Computed values

At the r2SCAN meta-GGA level, a manganese substitutional on nickel (site 3 of 3) in La2 Ni3 P4 (space group P4̄m2) (on 1 of 12 sublattice sites) shows a substitution energy of 0.8 eV. At the DFT (PBEsol) level, W2MoCrC4 (space group P-62m) shows a crystal density of 11.94 g/cm^3, a mean nearest-neighbour (NN) spacing of 2.120 Å, a lattice parameter along the a axis of 4.941 Å, a c of 11.12 Å and a mean bond length at the C site for 6-fold coordination of 2.156 Å. At the DFT-LDA level, the neutral niobium vacancy (site 3 of 3) in C3 Nb5 Ti1 (space group R3) (36 atoms per supercell) shows a density of states within about 0.4 eV of the Fermi energy of 0.668 states/eV per atom. According to AM05, Cd1 Se2 Zn1 (space group Pmn2₁) has a calculated electronic band gap of 0.9 eV. In the lab, Cd1 Se2 Zn1 (alloy, F-43m) shows a band gap of 2.1 eV (experimental value quoted from Adachi's 2009 compilation). At the r²SCAN+rVV10 level, Mn substituting for Ga (3-fold site) in FeGa3 (space group P42/mnm) (1 in 24) (remark: doubtful) shows a M_tot per cell of 6 μB and a largest atomic spin magnetic moment of 4.005 μB. At the r²SCAN+D3(BJ) level, a copper substitutional on cadmium (site 1 of 3) in Cd5 S3 Se2 (space group C2) (on 1 of 15 sublattice sites) shows a calculated widest gap in the density of states around E_F of 0.928 eV and a calculated energy gap between occupied and unoccupied states of 0.000 eV. According to DFT (PBEsol), the (11-20) surface of SrIrCuZn (space group R3m) (8.6 Å film) has a surface energy of 1.2 J/m2. At the DFT (PBEsol) level, Ba1 Zn1 (space group P6₃/mmc) shows a density of states within about 0.2 eV of the Fermi energy of 0.735 states/eV per atom. At the r2SCAN meta-GGA level, the Nb2 Ru1 Ta2(110) surface (space group I4/mmm) (4.5 Å thin film) shows a workfunction of 4.5 eV. At the MACE-MPA-0 (machine-learned potential) level, Al2 Co1 Hf2 Ir2 Ni1 (space group P4̄m2) shows a cell volume per atom of 15 A^3/atom. At the DFT (PBEsol) level, Ga2 Lu1 Ni2 Sc3 (space group I4mm) shows an E_form of -0.6 eV/atom. According to r2SCAN meta-GGA, a scandium substitutional on copper in stannite-type Cu₂CdSiTe₄ (on 1 of 8 sublattice sites) (remark: doubtful: the moment doesn't fit the electron count, so bands are partly filled on this k-mesh) has a M_tot per cell of 0.838 μB and a largest atomic spin magnetic moment of 0.399 μB.